Calculated properties

SbB2N3 (#12); PET-OMat-S (machine-learned potential) (remark: doubtful: it relaxed to a cell whose proportions differ from the given one's by over 8%; without LO-TO splitting); highest Γ-point phonon frequency 1259 cm-1
LaLuSc2O6 (lanthanum lutetium scandium oxide) (#164); LAK; conduction-band effective mass 0.94 m_0
AlInGa2O6 (aluminum indium gallium oxide) (#146); DFT (PBEsol); volume 10 Å³ per atom
PtIrNi2Si4 (platinum iridium nickel silicide) (#6); MACE-MPA-0 (machine-learned potential); volume 14 Å³ per atom
HfTiSi2 (hafnium titanium silicide) (#31), uniaxial strain ε = +1% along [100]; SevenNet-0 (machine-learned potential); elastic strain energy 0.587 meV per atom; uniaxial stress (tension positive) 1.185 GPa
PbBi2Nb2O9 (I4/mmm), at 8 GPa; PBE+D3(BJ); computed lowest direct band-gap energy E_dir 1.765 eV
zinc-blende gallium(III) nitride; HSE06@PBE; computed lowest direct band-gap energy E_dir 2.743 eV [observed: band gap 3.28 eV (zincblende, 0 K)]
monoclinic KO3Cl; DFT (PBEsol) (remark: without LO-TO splitting); highest Γ-point phonon frequency 936 cm-1 [observed: highest zone-centre phonon 982 cm⁻¹ (Raman)]
CoCl2 (P-3m1); r²SCAN+rVV10; computed band gap 1.5 eV [observed: CoCl2 (R-3m): optical gap 3.35 eV (single crystal, charge-transfer absorption edge)]
Sn2GeSiO8 (#65); MACE-MPA-0 (machine-learned potential); heat of formation -2.0 eV atom⁻¹
Au3Ni3Sn2 intermetallic (#187); DFT (PBE); heat of formation 0.1 eV atom⁻¹
K3MgNi2F9 (potassium magnesium nickel fluoride) (#123); PBE+U; length of lattice vector a 4.063 Å; length of lattice vector c 12.17 Å
bcc tantalum metal, at 20 GPa; DFT (PBEsol); electronic density of states near the Fermi level (within about 0.2 eV) 1.234 states/eV per atom; Fermi velocity averaged over the Fermi surface 6.534 10⁵ m/s; direction-averaged ωp 9.620 eV; product of resistivity and electron mean free path, averaged over directions 3.935 10⁻¹⁶ Ω m² [observed: Ta (Im-3m) at ambient pressure: plasma energy 6.2 eV]
dicalcium nitride (#166); DFT (PBEsol); electronic density of states near the Fermi level (within about 0.2 eV) 0.300 states/eV per atom; Fermi velocity averaged over the Fermi surface 4.627 10⁵ m/s
Ga8P3As3Sb2 (#6), shear strain of +5.4% between the [001] and [010] directions; r2SCAN meta-GGA; average nearest-neighbour interatomic distance 2.419 Å; minimum first-shell distance around Sb 2.555 Å; longest Sb bond length in the first coordination shell 2.623 Å
Si3CO8 (C2); DFT (PBE); bulk modulus B 34 GPa
WMo7 (P2/m), -1.2% biaxial strain in the (100) plane; EAM (force field); elastic strain energy 6.501 meV per atom; direction-averaged in-plane stress σip (positive for tension) -5.575 GPa
Mg2CoAlO5 (magnesium cobalt aluminum oxide) (#46); PBE+U; maximum local spin moment 0.000 μB
Al2CS (#156); HSE06 hybrid DFT; computed lowest direct band-gap energy E_dir 3.337 eV
BaSi2 (P6/mmm), at 1.5 GPa; DFT (PBE); lowest zone-centre optic mode frequency (negative when imaginary) -72.70 cm-1
Ba4PbTi5O15 (barium lead titanium oxide) (#123); r2SCAN meta-GGA; length of lattice vector a 3.987 Å; length of lattice vector c 19.92 Å; theoretical density 6.480 g/cm3; average nearest-neighbour interatomic distance 2.153 Å
WRu3O8 (P2/m), +4.5% biaxial strain in the (001) plane; DFT (PBEsol); volume 11 Å³ per atom
SnGe7Pb4 (#8); DFT-LDA; electronic density of states near the Fermi level (within about 0.4 eV) 0.161 states/eV per atom
ZrNbTi2Si4 (Pmm2), at 5 GPa; DFT (PBEsol); volume 15 Å³ per atom